Relaxed structures from a DFT study of Rh on Ti's site in TiO2 (I41/amd)

They can include metastable forms and reference structures, such as a clean host or a free molecule. Learned potentials proposed many of the starting structures, and made any amorphous part.

A periodic cell (O96RhTi47, atomic moments summing to 1 μB), relaxed in r2SCAN with forces of up to 0.11 eV/Å left:
144
Lattice="0 -7.5551 9.58 0 7.5551 9.58 -11.3326 -7.5551 0" pbc="T T T"
O -3.777 -2.831 0.782
Ti -7.533 -4.723 1.164
Ti -0.001 -0.949 1.208
O -5.645 -4.72 1.607
O -1.896 -0.954 1.606
O -7.527 -4.723 3.191
O -3.761 -4.722 3.185
O -3.779 -0.937 3.185
O 0 -0.948 3.186
Ti -9.441 -8.499 3.588
Ti -9.366 -4.722 3.581
Ti -5.633 -4.722 3.594
Ti -1.892 -0.947 3.589
O -9.453 -6.604 3.985
O -5.654 -6.61 3.996
O -5.655 -2.832 3.996
O -1.885 -2.834 4.001
O -1.878 0.948 3.987
O -9.447 -8.495 5.576
O -9.444 -4.72 5.568
O -5.662 -4.721 5.58
O -1.889 -4.723 5.583
O -5.669 -0.943 5.578
O -1.89 -0.943 5.577
O -1.895 2.832 5.569
Ti -9.444 -10.384 5.989
Ti -9.449 -6.607 5.981
Ti -5.669 -6.611 5.984
Ti -9.449 -2.831 5.981
Ti -5.669 -2.831 5.983
Ti -1.891 -2.833 5.989
Ti -1.886 0.944 5.981
O -7.559 -6.607 6.385
O -3.78 -6.612 6.387
O -7.559 -2.835 6.386
O -3.78 -2.828 6.388
O -0.001 -2.836 6.402
O -3.776 0.949 6.386
O -0.001 0.949 6.39
O -0.001 4.72 6.39
O -9.441 -10.382 7.973
O -9.448 -6.614 7.967
O -5.67 -6.613 7.967
O -1.893 -6.618 7.972
O -9.448 -2.831 7.968
O -5.67 -2.832 7.969
O -1.893 -2.827 7.975
O -5.664 0.942 7.969
O -1.887 0.942 7.968
O -1.887 4.725 7.967
Ti -7.555 -10.384 8.374
Ti -7.557 -6.612 8.375
Ti -3.779 -6.614 8.375
Ti 0 -6.605 8.386
Ti -7.558 -2.836 8.376
Ti -3.781 -2.824 8.377
Ti -0.001 -2.836 8.386
Ti -7.554 0.936 8.377
Ti -3.776 0.948 8.376
Ti -0.001 0.941 8.381
Ti -0.001 4.727 8.381
O -7.556 -8.497 8.78
O -3.777 -8.501 8.781
O -7.56 -4.724 8.782
O -3.785 -4.719 8.775
O -0.001 -4.721 8.785
O -7.555 -0.951 8.781
O -3.777 -0.937 8.781
O -0.001 -0.95 8.798
O -3.772 2.836 8.782
O 0 2.834 8.783
O 0 6.618 8.798
O -7.529 -10.381 10.355
O -7.559 -6.612 10.362
O -3.806 -6.617 10.355
O 0 -6.626 10.391
O -7.559 -2.836 10.363
O -3.806 -2.822 10.356
O -0.002 -2.817 10.391
O -7.529 0.934 10.356
O -3.776 0.949 10.363
O -0.001 0.946 10.367
O -0.002 4.721 10.367
Ti -3.8 -4.72 10.745
Ti -7.552 -8.501 10.772
Ti -3.781 -8.497 10.772
Ti -7.563 -4.725 10.769
Rh 0 -4.721 10.825
Ti -7.553 -0.948 10.772
Ti -3.781 -0.94 10.772
Ti 0 -0.939 10.788
Ti -3.77 2.837 10.769
Ti 0 2.834 10.77
O -9.371 -12.276 11.183
O -9.437 -8.486 11.186
O -5.667 -8.498 11.185
O -9.45 -4.72 11.185
O -5.688 -4.721 11.188
O -1.962 -4.722 11.183
O -9.437 -0.956 11.187
O -5.667 -0.943 11.185
O -1.896 -0.931 11.186
O -1.884 2.834 11.184
O 0 -4.72 12.724
O -7.554 -8.506 12.765
O -7.572 -4.722 12.765
O -3.806 -4.721 12.772
O -3.779 -0.951 12.765
O -7.554 -0.937 12.765
O 0 -0.941 12.766
O 0 2.833 12.764
Ti -9.441 -8.496 13.169
Ti -5.667 -8.498 13.17
Ti -9.454 -4.719 13.176
Ti -5.7 -4.719 13.175
Ti -1.968 -4.721 13.162
Ti -5.667 -0.943 13.17
Ti -1.893 -0.943 13.168
Ti -1.88 2.831 13.176
O -9.452 -10.391 13.567
O -9.446 -6.609 13.581
O -5.676 -6.609 13.576
O -9.446 -2.831 13.58
O -5.676 -2.832 13.576
O -1.879 -2.839 13.566
O -1.884 0.943 13.579
O -9.448 -8.499 15.157
O -9.448 -4.719 15.163
O -5.675 -4.72 15.161
O -5.668 -0.943 15.158
O -1.89 -0.948 15.156
Ti -9.444 -6.609 15.569
Ti -5.666 -6.61 15.564
Ti -5.666 -2.831 15.564
Ti -1.887 -2.835 15.561
Ti -1.891 0.941 15.569
O -7.555 -6.612 15.968
O -7.555 -2.828 15.967
O -3.776 -2.834 15.966
O -0.001 0.951 15.982
O -5.664 -2.831 17.547
O -9.442 -6.616 17.555
Ti -3.778 -2.831 17.956
O -7.547 -4.724 18.354

A periodic cell (O96RhTi47, charge +2, atomic moments summing to 2.8 μB), relaxed in r2SCAN:
144
Lattice="0 -7.5551 9.58 0 7.5551 9.58 -11.3326 -7.5551 0" pbc="T T T"
O -3.77 -2.833 0.786
Ti -7.489 -4.724 1.146
O -5.655 -4.722 1.592
O -1.889 -0.945 1.609
O -11.331 -8.533 3.196
O -7.554 -4.724 3.158
O -3.775 -4.724 3.181
O -3.776 -0.941 3.185
Ti -9.429 -8.505 3.594
Ti -9.357 -4.726 3.621
Ti -5.636 -4.724 3.599
Ti -1.9 -0.951 3.594
Ti -5.665 -0.946 3.591
O -9.477 -6.605 3.985
O -5.664 -6.61 3.995
O -5.667 -2.837 3.995
O -1.896 -2.839 4.004
O -1.85 0.946 3.986
O -9.436 -8.496 5.581
O -9.431 -4.722 5.565
O -5.659 -4.724 5.574
O -1.88 -4.726 5.584
O -5.666 -0.946 5.576
O -1.898 -0.943 5.582
O -1.903 2.832 5.566
Ti -9.436 -10.395 5.984
Ti -9.436 -6.624 5.993
Ti -5.663 -6.616 5.985
Ti -9.446 -2.828 5.987
Ti -5.673 -2.832 5.984
Ti -1.906 -2.836 5.982
Ti -5.656 0.94 5.984
Ti -1.883 0.936 5.988
O -7.555 -6.606 6.389
O -3.772 -6.619 6.393
O -11.331 -2.842 6.398
O -7.558 -2.84 6.389
O -3.776 -2.828 6.394
O -0.001 -2.809 6.404
O -3.772 0.949 6.39
O 0.001 0.952 6.398
O -9.449 -10.429 7.984
O -9.446 -6.616 7.972
O -5.669 -6.622 7.972
O -1.88 -6.575 7.984
O -1.882 -2.871 7.986
O -9.448 -2.833 7.971
O -5.67 -2.826 7.972
O -5.66 0.934 7.972
O -1.882 0.941 7.972
O -1.884 4.724 7.972
Ti -7.547 -10.381 8.375
Ti -11.331 -6.593 8.372
Ti -7.55 -6.614 8.381
Ti -3.782 -6.62 8.375
Ti -7.554 -2.836 8.379
Ti -3.787 -2.824 8.377
Ti -0.003 -2.751 8.35
Ti -7.543 0.933 8.378
Ti -3.776 0.945 8.379
Ti 0.001 4.702 8.372
O -11.331 -8.502 8.812
O -7.564 -8.504 8.783
O -3.765 -8.498 8.783
O -11.331 -4.723 8.794
O -7.56 -4.724 8.785
O -3.809 -4.723 8.777
O -11.331 -0.945 8.811
O -7.564 -0.946 8.783
O -3.765 -0.945 8.784
O -3.769 2.833 8.785
O -11.331 -12.278 8.859
O -11.33 -14.165 10.408
O -7.556 -10.389 10.364
O -11.331 -6.607 10.378
O -7.56 -6.613 10.366
O -3.776 -6.612 10.364
O -7.561 -2.837 10.366
O -3.777 -2.832 10.365
O 0 -2.838 10.409
O -7.553 0.94 10.364
O -3.771 0.946 10.367
O 0 4.716 10.378
Ti -3.842 -4.722 10.726
Ti -7.549 -8.5 10.774
Ti -3.78 -8.501 10.773
Ti -11.33 -8.448 10.829
Ti -11.331 -4.723 10.793
Ti -7.574 -4.726 10.765
Rh 0.001 -4.723 10.777
Ti -7.549 -0.952 10.773
Ti -3.78 -0.939 10.773
Ti -3.756 2.835 10.765
Ti 0.001 6.558 10.829
O -9.448 -12.279 11.141
O -1.882 -4.725 11.141
O -9.441 -8.5 11.189
O -5.665 -8.501 11.179
O -9.448 -4.722 11.188
O -5.676 -4.723 11.172
O -9.442 -0.946 11.188
O -5.665 -0.946 11.178
O -1.888 -0.945 11.189
O -1.883 2.832 11.188
O -3.775 -4.723 12.738
O 0.001 -4.722 12.695
O -11.33 -8.469 12.776
O -7.553 -8.505 12.766
O -11.331 -4.723 12.77
O -7.554 -4.723 12.761
O -3.776 -0.951 12.765
O -7.553 -0.941 12.765
Ti -9.429 -8.495 13.174
Ti -9.442 -4.721 13.18
Ti -5.694 -4.723 13.179
Ti -1.974 -4.72 13.203
Ti -5.665 -0.946 13.17
Ti -1.9 -0.941 13.175
Ti -1.888 2.83 13.18
O -9.476 -10.393 13.566
O -9.432 -6.607 13.584
O -5.661 -6.61 13.575
O -9.434 -2.835 13.582
O -5.664 -2.836 13.574
O -1.851 -2.841 13.566
O -1.893 0.944 13.582
O -9.435 -8.502 15.162
O -9.453 -4.72 15.163
O -5.672 -4.723 15.154
O -5.666 -0.946 15.155
O -1.895 -0.95 15.162
Ti -9.424 -6.611 15.563
Ti -5.666 -2.831 15.565
Ti -1.893 -2.822 15.573
Ti -1.893 0.948 15.565
O -11.33 -6.635 15.985
O -7.554 -6.617 15.974
O -7.558 -2.827 15.973
O -3.775 -2.838 15.969
O -9.447 -6.575 17.566
O -5.661 -2.825 17.551
Ti -11.326 -6.695 17.932
Ti -3.779 -2.832 17.961
O -7.518 -4.723 18.357

A periodic cell (O48RhTi23, charge +3, net moment 2 μB), relaxed in HSE06 with forces of up to 0.16 eV/Å left:
72
Lattice="0 0 9.58 -7.5551 7.5551 0 -9.4438 -1.8888 4.79" pbc="T T T"
Ti -3.971 2.845 1.115
Ti -7.534 6.394 1.275
O -5.724 2.827 1.595
O -9.411 6.683 1.607
O -3.776 2.832 3.115
O -7.574 2.774 3.186
O -7.549 6.504 3.202
O -11.308 6.614 3.162
Ti -5.631 -0.955 3.59
Ti -5.725 2.853 3.616
Ti -9.464 2.967 3.609
Ti -9.435 6.67 3.589
O -5.627 0.946 4.009
O -1.828 0.97 3.999
O -13.207 4.723 4.001
O -9.461 4.733 4.003
O -5.644 4.708 4.006
O -9.441 0.874 4.131
O -5.651 -0.948 5.556
O -13.222 2.832 5.573
O -5.668 2.839 5.563
O -9.41 2.865 5.571
O -9.462 6.625 5.566
O -9.422 -0.946 5.819
Ti -5.641 0.931 5.924
Ti -1.917 0.945 5.992
Rh -9.478 0.974 6.001
Ti -13.207 4.729 5.987
Ti -5.653 4.719 5.985
Ti -9.45 4.779 6.039
O -11.31 0.998 6.264
O -7.537 0.947 6.385
O -3.765 0.942 6.4
O -15.115 4.746 6.398
O -11.332 4.73 6.413
O -7.544 4.757 6.418
O -9.495 1 7.883
O -5.649 0.922 7.965
O -1.865 0.989 7.972
O -13.218 4.726 7.963
O -5.671 4.72 7.975
O -9.44 4.751 7.962
Ti -7.537 4.67 8.35
Ti -7.412 0.925 8.357
Ti -3.726 0.949 8.386
Ti -15.095 4.722 8.386
Ti -11.344 4.756 8.383
Ti -11.488 0.993 8.485
O -7.587 -0.941 8.777
O -11.309 2.837 8.801
O -7.59 2.805 8.78
O -3.851 2.835 8.78
O -11.313 6.626 8.8
O -7.539 6.623 8.865
O -7.574 0.919 10.343
O -15.085 4.726 10.346
O -11.394 0.953 10.358
O -3.742 0.966 10.357
O -11.318 4.737 10.366
O -7.574 4.656 10.368
Ti -7.491 -0.976 10.756
Ti -7.637 2.735 10.775
Ti -11.348 2.881 10.8
Ti -11.304 6.626 10.773
O -9.433 -1.005 11.197
O -5.651 -0.927 11.184
O -9.466 2.831 11.212
O -13.22 2.866 11.204
O -7.543 -0.923 12.762
O -11.327 2.783 12.773
Ti -9.397 -1.085 13.043
Ti -13.228 2.859 13.17

A periodic cell (O48RhTi23, charge +3, net moment 4 μB), relaxed in HSE06 with forces of up to 0.13 eV/Å left:
72
Lattice="0 0 9.58 -7.5551 7.5551 0 -9.4438 -1.8888 4.79" pbc="T T T"
Ti -3.979 2.835 1.116
Ti -7.546 6.408 1.272
O -5.725 2.825 1.598
O -9.424 6.667 1.611
O -3.768 2.836 3.112
O -7.574 2.782 3.188
O -7.553 6.505 3.199
O -11.315 6.618 3.166
Ti -5.633 -0.957 3.592
Ti -5.722 2.855 3.621
Ti -9.463 2.974 3.606
Ti -9.438 6.671 3.586
O -5.63 0.947 4.012
O -1.819 0.968 3.999
O -13.207 4.718 4.005
O -9.466 4.736 4.006
O -5.648 4.712 4.007
O -9.4 0.888 4.123
O -5.651 -0.949 5.558
O -13.203 2.824 5.58
O -5.664 2.841 5.562
O -9.414 2.871 5.573
O -9.462 6.627 5.565
O -9.439 -0.936 5.801
Ti -5.632 0.93 5.928
Ti -1.912 0.938 5.991
Rh -9.435 0.973 5.995
Ti -13.21 4.728 5.99
Ti -5.656 4.722 5.987
Ti -9.452 4.777 6.043
O -11.313 0.941 6.224
O -7.521 0.949 6.4
O -3.763 0.938 6.402
O -11.335 4.734 6.414
O -15.121 4.756 6.394
O -7.546 4.754 6.418
O -9.49 1.014 7.87
O -5.65 0.923 7.97
O -1.869 0.993 7.973
O -13.223 4.723 7.963
O -9.44 4.744 7.963
O -5.67 4.721 7.973
Ti -7.416 0.928 8.367
Ti -3.726 0.947 8.386
Ti -15.101 4.725 8.383
Ti -7.536 4.674 8.352
Ti -11.347 4.753 8.382
Ti -11.474 0.989 8.488
O -7.596 -0.94 8.78
O -11.311 2.837 8.795
O -7.586 2.812 8.781
O -3.852 2.831 8.779
O -11.316 6.621 8.801
O -7.542 6.623 8.861
O -7.575 0.923 10.345
O -15.088 4.727 10.347
O -11.395 0.952 10.356
O -3.75 0.96 10.357
O -11.323 4.733 10.367
O -7.575 4.664 10.374
Ti -7.496 -0.974 10.757
Ti -7.64 2.741 10.774
Ti -11.352 2.883 10.798
Ti -11.309 6.624 10.776
O -9.434 -0.998 11.206
O -5.656 -0.93 11.186
O -9.466 2.829 11.207
O -13.22 2.866 11.206
O -7.543 -0.923 12.763
O -11.325 2.781 12.771
Ti -9.4 -1.079 13.054
Ti -13.224 2.853 13.172

A periodic cell (O48RhTi23, charge +2, net moment 3 μB), relaxed in HSE06 with forces of up to 0.13 eV/Å left:
72
Lattice="0 0 9.58 -7.5551 7.5551 0 -9.4438 -1.8888 4.79" pbc="T T T"
Ti -3.849 2.838 1.145
Ti -7.549 6.547 1.252
O -5.683 2.839 1.605
O -9.447 6.614 1.624
O -3.78 2.835 3.144
O -7.568 2.793 3.183
O -11.329 6.606 3.176
O -7.558 6.571 3.184
Ti -5.66 -0.955 3.593
Ti -5.705 2.839 3.603
Ti -9.463 2.944 3.577
Ti -9.455 6.648 3.583
O -5.626 0.947 3.999
O -1.846 0.957 4.002
O -13.214 4.721 4.005
O -9.444 4.724 4.038
O -5.663 4.718 4.01
O -9.44 0.945 4.109
O -9.444 -0.941 5.612
O -5.667 -0.945 5.562
O -13.232 2.833 5.562
O -9.449 2.83 5.615
O -5.671 2.834 5.561
O -9.451 6.627 5.578
Ti -5.597 0.937 5.936
Rh -9.446 0.947 5.99
Ti -1.864 0.964 5.99
Ti -13.219 4.72 5.987
Ti -5.667 4.72 5.988
Ti -9.448 4.788 6.043
O -11.325 0.946 6.357
O -7.565 0.946 6.36
O -3.763 0.952 6.395
O -15.108 4.72 6.413
O -11.335 4.736 6.413
O -7.553 4.734 6.415
O -9.445 0.94 7.874
O -5.663 0.928 7.936
O -1.875 0.964 7.973
O -13.221 4.715 7.97
O -9.44 4.746 7.975
O -5.668 4.713 7.967
Ti -7.446 0.922 8.402
Ti -3.742 0.94 8.391
Ti -11.442 0.965 8.403
Ti -15.1 4.71 8.38
Ti -11.344 4.734 8.382
Ti -7.546 4.685 8.375
O -7.575 -0.94 8.789
O -11.3 2.825 8.791
O -7.578 2.819 8.792
O -3.803 2.828 8.788
O -11.324 6.612 8.799
O -7.541 6.606 8.826
O -11.35 0.949 10.338
O -7.554 0.94 10.337
O -3.789 0.943 10.35
O -15.111 4.726 10.36
O -11.345 4.719 10.359
O -7.561 4.708 10.368
Ti -7.535 -0.966 10.778
Ti -7.577 2.812 10.777
Ti -11.349 2.852 10.777
Ti -11.33 6.611 10.777
O -9.439 -0.948 11.218
O -5.671 -0.943 11.195
O -13.219 2.844 11.196
O -9.45 2.854 11.217
O -7.56 -0.926 12.765
O -11.325 2.8 12.763
Ti -9.426 -1.055 13.159
Ti -13.229 2.844 13.171

A periodic cell (O48RhTi23, charge +1, net moment 2 μB), relaxed in HSE06 with forces of up to 0.24 eV/Å left:
72
Lattice="0 0 9.58 -7.5551 7.5551 0 -9.4438 -1.8888 4.79" pbc="T T T"
Ti -3.809 2.835 1.148
Ti -7.555 6.568 1.233
O -5.677 2.838 1.605
O -9.445 6.613 1.624
O -7.556 2.826 3.173
O -3.788 2.83 3.162
O -11.326 6.589 3.173
O -7.559 6.575 3.185
Ti -5.663 -0.955 3.59
Ti -9.457 2.825 3.574
Ti -5.698 2.845 3.593
Ti -9.454 6.599 3.596
O -9.442 0.944 4.009
O -5.648 0.946 3.998
O -1.873 0.936 4.007
O -13.214 4.72 4.005
O -5.661 4.725 4.008
O -9.444 4.686 4.057
O -9.446 -0.906 5.644
O -5.658 -0.948 5.557
O -13.241 2.838 5.557
O -9.447 2.795 5.648
O -5.669 2.841 5.558
O -9.446 6.614 5.58
Ti -5.636 0.943 5.939
Rh -9.443 0.948 6.033
Ti -1.882 0.96 5.986
Ti -13.221 4.722 5.984
Ti -5.669 4.724 5.984
Ti -9.445 4.773 6.023
O -11.367 0.943 6.383
O -7.524 0.948 6.384
O -3.77 0.947 6.396
O -15.111 4.736 6.411
O -11.333 4.719 6.41
O -7.556 4.733 6.414
O -9.442 0.942 7.905
O -5.653 0.935 7.953
O -1.884 0.939 7.964
O -13.22 4.715 7.966
O -9.437 4.742 7.976
O -5.67 4.731 7.964
Ti -11.432 0.941 8.388
Ti -7.454 0.942 8.391
Ti -3.747 0.931 8.381
Ti -15.103 4.723 8.381
Ti -11.338 4.718 8.382
Ti -7.546 4.731 8.387
O -7.557 -0.938 8.791
O -11.318 2.821 8.793
O -7.553 2.839 8.796
O -3.782 2.829 8.788
O -11.324 6.603 8.797
O -7.545 6.643 8.844
O -11.353 0.944 10.346
O -7.552 0.946 10.345
O -3.788 0.938 10.346
O -15.119 4.73 10.358
O -11.338 4.716 10.357
O -7.565 4.722 10.37
Ti -7.54 -0.954 10.776
Ti -11.347 2.841 10.774
Ti -7.558 2.821 10.773
Ti -11.331 6.609 10.772
O -9.441 -0.922 11.213
O -5.665 -0.939 11.188
O -13.226 2.842 11.189
O -9.449 2.825 11.212
O -7.547 -0.951 12.752
O -11.338 2.826 12.752
Ti -9.43 -0.939 13.158
Ti -13.225 2.843 13.167

A periodic cell (O48RhTi23, net moment 1 μB), relaxed in HSE06 with forces of up to 0.36 eV/Å left:
72
Lattice="0 0 9.58 -7.5551 7.5551 0 -9.4438 -1.8888 4.79" pbc="T T T"
Ti -3.787 2.835 1.164
Ti -7.558 6.613 1.215
O -5.686 2.839 1.617
O -9.455 6.599 1.623
O -7.559 2.833 3.176
O -3.8 2.832 3.185
O -11.331 6.608 3.174
O -7.558 6.601 3.178
Ti -5.662 -0.953 3.592
Ti -9.452 2.824 3.602
Ti -5.698 2.847 3.592
Ti -9.448 6.601 3.599
O -9.44 0.942 4.007
O -5.667 0.946 4.008
O -1.878 0.94 4.005
O -13.215 4.718 4.002
O -9.446 4.708 4.023
O -5.674 4.728 4.007
O -9.446 -0.961 5.599
O -5.651 -0.95 5.558
O -13.247 2.843 5.558
O -5.656 2.849 5.563
O -9.447 2.855 5.598
O -9.447 6.617 5.57
Rh -9.451 0.949 6.033
Ti -5.664 0.946 5.954
Ti -1.888 0.949 5.985
Ti -13.223 4.724 5.985
Ti -9.444 4.726 6.003
Ti -5.67 4.728 5.986
O -11.407 0.943 6.404
O -3.767 0.948 6.407
O -7.489 0.951 6.403
O -15.106 4.724 6.414
O -11.34 4.73 6.413
O -7.55 4.747 6.412
O -9.441 0.941 7.912
O -5.636 0.934 7.975
O -1.877 0.932 7.968
O -13.218 4.715 7.969
O -9.436 4.716 7.966
O -5.662 4.712 7.965
Ti -11.422 0.938 8.376
Ti -7.461 0.943 8.374
Ti -3.74 0.925 8.381
Ti -15.106 4.725 8.38
Ti -11.332 4.713 8.381
Ti -7.547 4.727 8.388
O -7.555 -0.94 8.791
O -11.321 2.822 8.793
O -7.55 2.831 8.794
O -3.764 2.826 8.799
O -11.312 6.598 8.797
O -7.542 6.618 8.814
O -7.552 0.947 10.348
O -11.35 0.946 10.351
O -3.799 0.933 10.352
O -15.112 4.734 10.357
O -11.342 4.715 10.356
O -7.565 4.722 10.36
Ti -7.554 -0.942 10.777
Ti -11.336 2.833 10.777
Ti -7.56 2.833 10.77
Ti -11.333 6.609 10.774
O -9.442 -0.925 11.21
O -5.67 -0.944 11.194
O -13.225 2.846 11.194
O -9.452 2.826 11.209
O -7.545 -0.952 12.754
O -11.336 2.828 12.754
Ti -9.428 -0.939 13.182
Ti -13.22 2.837 13.169

A periodic cell (O48RhTi23, charge -1), relaxed in HSE06 with forces of up to 0.15 eV/Å left:
72
Lattice="0 0 9.58 -7.5551 7.5551 0 -9.4438 -1.8888 4.79" pbc="T T T"
Ti -3.778 2.833 1.183
Ti -7.561 6.62 1.213
O -5.686 2.834 1.617
O -9.461 6.593 1.622
O -7.554 2.843 3.179
O -3.792 2.84 3.178
O -11.338 6.61 3.175
O -7.556 6.612 3.18
Ti -5.671 -0.946 3.595
Ti -9.44 2.826 3.624
Ti -5.669 2.84 3.588
Ti -9.451 6.611 3.6
O -9.442 0.943 3.971
O -5.664 0.946 4.005
O -1.904 0.946 4.003
O -13.216 4.718 4.005
O -9.448 4.735 4.007
O -5.669 4.728 4.01
O -9.446 -1.017 5.591
O -5.656 -0.952 5.56
O -13.24 2.844 5.559
O -9.446 2.91 5.591
O -5.648 2.85 5.562
O -9.439 6.631 5.565
Rh -9.448 0.948 5.989
Ti -5.674 0.949 5.976
Ti -1.887 0.952 5.99
Ti -13.223 4.725 5.986
Ti -9.443 4.717 5.999
Ti -5.666 4.728 5.987
O -11.411 0.94 6.39
O -3.763 0.949 6.41
O -7.482 0.951 6.385
O -15.102 4.707 6.417
O -11.343 4.747 6.415
O -7.542 4.75 6.412
O -9.44 0.942 8.011
O -5.646 0.931 7.967
O -1.88 0.925 7.971
O -13.218 4.715 7.969
O -9.437 4.709 7.968
O -5.654 4.709 7.964
Ti -11.333 0.937 8.349
Ti -7.559 0.941 8.35
Ti -3.773 0.93 8.378
Ti -15.106 4.726 8.382
Ti -11.33 4.711 8.383
Ti -7.544 4.712 8.387
O -7.539 -0.951 8.796
O -11.336 2.833 8.797
O -7.531 2.827 8.792
O -3.766 2.827 8.797
O -11.318 6.599 8.799
O -7.542 6.593 8.796
O -7.563 0.943 10.348
O -11.338 0.95 10.352
O -3.805 0.932 10.354
O -15.111 4.731 10.36
O -11.343 4.719 10.359
O -7.567 4.709 10.355
Ti -7.565 -0.933 10.779
Ti -11.328 2.824 10.775
Ti -7.561 2.832 10.775
Ti -11.338 6.609 10.776
O -9.442 -0.936 11.207
O -5.674 -0.943 11.197
O -13.219 2.845 11.195
O -9.45 2.835 11.207
O -7.548 -0.958 12.757
O -11.332 2.837 12.757
Ti -9.442 -0.95 13.206
Ti -13.211 2.831 13.171

A periodic cell (O48RhTi23, charge +3, net moment 2 μB), relaxed in DD-RSH-CAM with forces of up to 0.14 eV/Å left:
72
Lattice="0 0 9.58 -7.5551 7.5551 0 -9.4438 -1.8888 4.79" pbc="T T T"
Ti -4.002 2.848 1.108
Ti -7.537 6.391 1.284
O -5.739 2.821 1.612
O -9.416 6.668 1.62
O -3.792 2.841 3.111
O -7.588 2.791 3.185
O -7.549 6.521 3.187
O -11.316 6.637 3.156
Ti -5.63 -0.952 3.593
Ti -5.739 2.849 3.628
Ti -9.469 3.01 3.611
Ti -9.439 6.679 3.584
O -5.652 0.948 4.024
O -1.83 0.985 4.002
O -13.211 4.723 4.015
O -5.662 4.714 4.017
O -9.468 4.763 3.996
O -9.407 0.875 4.101
O -5.649 -0.949 5.546
O -9.43 2.9 5.543
O -9.459 6.635 5.547
O -13.22 2.829 5.567
O -5.653 2.843 5.552
O -9.396 -0.96 5.781
Ti -5.636 0.934 5.935
Ti -1.913 0.925 5.987
Rh -9.435 0.963 5.989
Ti -13.207 4.734 5.988
Ti -5.655 4.727 5.987
Ti -9.453 4.755 6.039
O -11.338 0.988 6.228
O -7.489 0.949 6.433
O -3.752 0.933 6.422
O -15.115 4.731 6.409
O -11.336 4.743 6.426
O -7.545 4.752 6.427
O -9.507 0.991 7.89
O -5.624 0.921 7.977
O -1.85 0.994 7.969
O -13.218 4.727 7.956
O -9.44 4.727 7.951
O -5.67 4.712 7.96
Ti -7.539 4.653 8.348
Ti -7.378 0.921 8.363
Ti -3.712 0.949 8.39
Ti -15.088 4.714 8.384
Ti -11.341 4.757 8.382
Ti -11.523 0.997 8.517
O -7.579 -0.94 8.785
O -11.316 2.838 8.806
O -7.59 2.798 8.787
O -3.848 2.837 8.789
O -11.299 6.624 8.816
O -7.54 6.598 8.858
O -7.567 0.919 10.345
O -15.077 4.727 10.338
O -11.419 0.957 10.36
O -3.735 0.972 10.353
O -11.322 4.737 10.359
O -7.577 4.652 10.361
Ti -7.49 -0.968 10.747
Ti -7.648 2.735 10.775
Ti -11.352 2.89 10.805
Ti -11.31 6.627 10.776
O -9.429 -1.026 11.194
O -5.651 -0.932 11.194
O -9.471 2.83 11.212
O -13.219 2.874 11.218
O -7.546 -0.928 12.75
O -11.326 2.8 12.767
Ti -9.393 -1.135 13.027
Ti -13.23 2.858 13.171

A periodic cell (O48RhTi23, charge +2, net moment 3 μB), relaxed in DD-RSH-CAM with forces of up to 0.17 eV/Å left:
72
Lattice="0 0 9.58 -7.5551 7.5551 0 -9.4438 -1.8888 4.79" pbc="T T T"
Ti -3.842 2.838 1.139
Ti -7.55 6.552 1.257
O -5.693 2.834 1.621
O -9.451 6.607 1.636
O -7.587 2.794 3.183
O -3.813 2.842 3.157
O -11.333 6.63 3.165
O -7.56 6.595 3.172
Ti -5.658 -0.958 3.593
Ti -5.735 2.845 3.603
Ti -9.473 3.013 3.579
Ti -9.459 6.679 3.582
O -5.652 0.95 4.012
O -1.849 0.977 4
O -13.216 4.721 4.016
O -5.685 4.722 4.02
O -9.452 4.758 4.026
O -9.443 0.946 4.085
O -5.657 -0.947 5.549
O -13.238 2.834 5.55
O -5.663 2.839 5.549
O -9.441 -0.977 5.584
O -9.449 2.865 5.587
O -9.445 6.638 5.563
Ti -5.604 0.938 5.929
Rh -9.446 0.947 5.989
Ti -1.863 0.967 5.987
Ti -13.221 4.721 5.988
Ti -5.661 4.726 5.988
Ti -9.447 4.784 6.047
O -11.361 0.946 6.386
O -7.528 0.944 6.389
O -3.753 0.95 6.412
O -15.108 4.711 6.427
O -11.335 4.739 6.427
O -7.549 4.733 6.426
O -9.446 0.944 7.896
O -5.63 0.926 7.949
O -1.856 0.971 7.973
O -13.221 4.716 7.961
O -9.437 4.727 7.963
O -5.664 4.693 7.956
Ti -7.377 0.911 8.396
Ti -3.711 0.933 8.392
Ti -11.511 0.975 8.398
Ti -15.098 4.709 8.383
Ti -11.346 4.735 8.384
Ti -7.541 4.653 8.374
O -7.575 -0.937 8.792
O -11.305 2.822 8.794
O -7.582 2.799 8.79
O -3.783 2.826 8.801
O -11.305 6.608 8.809
O -7.537 6.573 8.814
O -7.536 0.937 10.337
O -3.79 0.939 10.338
O -11.364 0.953 10.338
O -15.105 4.729 10.348
O -11.347 4.715 10.347
O -7.561 4.696 10.352
Ti -7.54 -0.962 10.778
Ti -11.345 2.848 10.777
Ti -7.579 2.809 10.775
Ti -11.337 6.605 10.776
O -9.437 -0.962 11.218
O -5.674 -0.951 11.209
O -13.215 2.848 11.21
O -9.452 2.862 11.216
O -7.563 -0.925 12.762
O -11.322 2.805 12.762
Ti -9.414 -1.125 13.162
Ti -13.231 2.846 13.171
